Simulation summary

crystal  space group  method  result  experiment
C5H9ErN2O8  #20  r²SCAN  refractive index for light polarized along the a axis 1.580; refractive index nb (E ∥ b) 1.617; refractive index nc (E ∥ c) 1.545  -
GeO  P212121  r²SCAN  refractive index for light polarized along the a axis 2.368; refractive index nb (E ∥ b) 2.726; refractive index nc (E ∥ c) 2.469  GeO (amorphous): refractive index = 1.78
ordered CdTe0.25Se0.75  #25  r2SCAN and r2SCAN+rVV10  refractive index for light polarized along the a axis 2.623; refractive index nb (E ∥ b) 2.616; refractive index nc (E ∥ c) 2.614  -
C2H6N4O4PRb  #43  r²SCAN  refractive index for light polarized along the a axis 1.591; refractive index nb (E ∥ b) 1.657; refractive index nc (E ∥ c) 1.537  -
Ba(AsF6)2  P1  r²SCAN  refractive index with the optical electric field at polar angle 42° from the z-axis and azimuthal angle 174° from the x-axis 1.423; refractive index with the optical electric field at polar angle 48° from the z-axis and azimuthal angle 6° from the x-axis 1.429; refractive index with the optical electric field at polar angle 84° from the z-axis and azimuthal angle −89° from the x-axis 1.436  -
Mg2PN3  Cmc21  r²SCAN  refractive index for light polarized along the a axis 1.986; refractive index nb (E ∥ b) 1.982; refractive index nc (E ∥ c) 2.010  -
Na5Nd4Si4O16F  #82  r²SCAN  n (E ⊥ c) 1.730; refractive index nc (E ∥ c) 1.741  -
ordered Sr0.5Ca0.5P  #189  r²SCAN  n (E ⊥ c) 2.439; refractive index nc (E ∥ c) 2.956  -
BaSeS2  #113  r2SCAN and r2SCAN+rVV10  n (E ⊥ c) 2.531; refractive index nc (E ∥ c) 2.466  -
hexagonal BaBr2  -  r²SCAN  n (E ⊥ c) 1.882; refractive index nc (E ∥ c) 1.857  BaBr2 (Pnma): refractive index = 1.75 (at 589 nm, 298 K)
Mg2GeSiN4  Pmn21  r²SCAN  refractive index for light polarized along the a axis 2.143; refractive index nb (E ∥ b) 2.041; refractive index nc (E ∥ c) 2.109  -
Ba4SbAsO  #107  r2SCAN and r2SCAN+rVV10  n (E ⊥ c) 2.794; refractive index nc (E ∥ c) 2.744  -
beta-PbTeO3  -  r²SCAN  n (E ⊥ c) 2.236; refractive index nc (E ∥ c) 2.194  PbTeO3 (plumbotellurite, α, orthorhombic): refractive index = 2.23 (at 589 nm)
YIn(PO4)2  I-4m2  r²SCAN  n (E ⊥ c) 1.761; refractive index nc (E ∥ c) 1.851  -
Bi3NbO7  C2221  r²SCAN  refractive index for light polarized along the a axis 2.490; refractive index nb (E ∥ b) 2.549; refractive index nc (E ∥ c) 2.512  -
3R-MoS2  -  r2SCAN and r2SCAN+rVV10  n (E ⊥ c) 3.850; refractive index nc (E ∥ c) 2.432  refractive index = 4.12 (3-layer polytype, at 1520 nm, in the basal plane, s-SNOM imaging of waveguide modes)